{"compound": "KMo2O4", "space_group": "Fd-3m", "method": "SCAN", "remark": "not the ground state", "largest local magnetic moment (spin contribution) [μB]": 2.241}
{"compound": "Mn2SnS4", "space_group": "Cmmm", "method": "DFT (PBE)", "largest local magnetic moment (spin contribution) [μB]": 3.984}
{"compound": "Cr4Ag5In", "space_group": "P4/mmm", "method": "DFT (PBE)", "largest local magnetic moment (spin contribution) [μB]": 3.680}
{"compound": "SrCoZn2Al2", "space_group": "Pmma", "method": "DFT (PBE)", "largest local magnetic moment (spin contribution) [μB]": 0.000}
{"compound": "TiBr2", "space_group": "Fm-3m", "method": "DFT (LDA)", "largest local magnetic moment (spin contribution) [μB]": 1.940}
{"compound": "CuFeSeTe", "space_group": "Pmm2", "system": "-0.8% biaxial strain in the (001) plane", "method": "rev-vdW-DF2", "largest local magnetic moment (spin contribution) [μB]": 2.809, "total energy per atom referenced to zero strain [meV/atom]": 0.741, "avg. in-plane stress (+ = tension) [GPa]": -0.553}
{"compound": "CdMnSSe", "space_group": "Cm", "system": "-1.5% biaxial strain in the (001) plane", "method": "DFT (PBEsol)", "largest local magnetic moment (spin contribution) [μB]": 4.082, "total energy per atom referenced to zero strain [meV/atom]": 2.307, "avg. in-plane stress (+ = tension) [GPa]": -0.980}
{"compound": "Sr2FeO3Cl", "space_group": "P4/nmm", "system": "spins alternating (100) planes", "method": "DFT (PBEsol)", "largest local magnetic moment (spin contribution) [μB]": 3.496, "energy difference E − E(FM start) [meV per Fe atom]": 0.99, "experiment": "Sr2FeO3Cl (P4/nmm): ordered moment = 3.93 μB (for Fe, at 4 K, by neutron diffraction, on a powder)"}